First-principles data

Within LDA, HfZr3O8 (R-3m) (remark: doubtful: it includes the strain energy of another functional's geometry) is found to have a formation energy per atom of -4.04 eV atom⁻¹.
IrCo3GeSi3 (Pm) was studied in PBE (remark: doubtful: it includes the strain energy of another functional's geometry), where its formation energy per atom equals -0.44 eV atom⁻¹.
Within PW91, V2WTiO8 (Pm) is found to have a formation energy per atom of -2.57 eV atom⁻¹.
Ti2MoNbRu4 (Pmmm) was studied in r2SCAN, where its formation energy per atom equals -0.43 eV atom⁻¹.
NiCu5 (C2/m) was studied in PBE (remark: doubtful: it includes the strain energy of another functional's geometry), where its formation energy per atom equals 0.02 eV atom⁻¹.
Within PBE, RuFe (Pm-3m) is found to have a formation energy per atom of 0.18 eV atom⁻¹.
Ti2TaMoRu4 (P4/mmm) was studied in r2SCAN, where its formation energy per atom equals -0.41 eV atom⁻¹.
SnHfSe4 (Cmmm) was studied in r2SCAN (remark: doubtful: it includes the strain energy of another functional's geometry), where its formation energy per atom equals -0.82 eV atom⁻¹.
Within PBEsol, Cd3HgTe4 (Pm) is found to have a formation energy per atom of -0.32 eV atom⁻¹.
Within LDA, B2NAs (P-6m2) is found to have a formation energy per atom of 0.63 eV atom⁻¹.
Within r2SCAN+rVV10, GaTaS2Se2 (P2/m) (remark: doubtful: it includes the strain energy of another functional's geometry) is found to have a formation energy per atom of -0.79 eV atom⁻¹.
Within PBE, Y2In3BAs6 (Cm) is found to have a formation energy per atom of -0.32 eV atom⁻¹.
WHfSe4 (Pmn2_1) was studied in LAK (remark: doubtful: it includes the strain energy of another functional's geometry), where its formation energy per atom equals -0.73 eV atom⁻¹.
Within PBEsol, In4GaP2As3 (R3m) is found to have a formation energy per atom of -0.19 eV atom⁻¹.
Within PBE, HfZr2SiO8 (Pmm2) is found to have a formation energy per atom of -2.96 eV atom⁻¹.
ordered Sn0.5Ge0.5Se0.5Te0.5 (R3m) was studied in rVV10, where its formation energy per atom equals -0.29 eV atom⁻¹.
PNbSe4 (Cmmm) was studied in PBE, where its formation energy per atom equals -0.18 eV atom⁻¹.
Within AM05, CuIn4 (I4/mmm) (remark: doubtful: it includes the strain energy of another functional's geometry) is found to have a formation energy per atom of 0.09 eV atom⁻¹.
Y3Sc4N7 (R-3m) (43% unlike-species pairs, R-3m ordering) was studied in MACE-MPA-0+D3(BJ) (machine-learned potential), where its formation energy per atom equals -1.97 eV atom⁻¹.
Within PET-MAD-S 1.6 (machine-learned potential), ZrNbN2 (Imma) is found to have a formation energy per atom of -1.53 eV atom⁻¹.
SnSiO4 (I-4) was studied in r2SCAN (remark: doubtful: it includes the strain energy of another functional's geometry), where its formation energy per atom equals -2.25 eV atom⁻¹.
Within PBE+U, Gd4ScRu24 (I-43m) is found to have a formation energy per atom of 0.05 eV atom⁻¹.
Ca3AlN3 (P4/mmm) was studied in MACE-MPA-0 (machine-learned potential), where its formation energy per atom equals -0.83 eV atom⁻¹.
Cu6NiO4 (P21212) was studied in PBE+U, where its formation energy per atom equals -0.60 eV atom⁻¹.
EuSn2Ge3 (Pbcm) was studied in PBE+U, where its formation energy per atom equals -0.10 eV atom⁻¹.
Within r2SCAN+rVV10, ZrTe2 (P-3m1) is found to have a formation energy per atom of -1.06 eV atom⁻¹. In experiments on it, the formation enthalpy is -294.1 kJ/mol (powder, 298.15 K, fluorine combustion calorimetry).
Within WC, BaLaSi4 (P2/m) is found to have a formation energy per atom of -0.55 eV atom⁻¹.
Within PBE, HfTaN2 (P4/mmm) is found to have a formation energy per atom of -1.30 eV atom⁻¹.
PbSnAs2 (R3m) was studied in PET-OMat-S (machine-learned potential) (remark: doubtful: it includes the strain energy of another functional's geometry), where its formation energy per atom equals 0.02 eV atom⁻¹.
Within LAK, Mg5S4Se (R3m) (remark: doubtful: it includes the strain energy of another functional's geometry) is found to have a formation energy per atom of -1.64 eV atom⁻¹.
w-BN (P6_3mc) was studied in vdW-DF-cx, where its formation energy per atom equals -1.60 eV atom⁻¹. In experiments on BN (P63mc), the formation enthalpy is -263.2 kJ/mol (powder, 298.15 K, fluorine bomb calorimetry).
ordered BiSbSe0.5Te2.5 (R3m) was studied in SevenNet-0+D3(BJ) (machine-learned potential), where its formation energy per atom equals -0.23 eV atom⁻¹.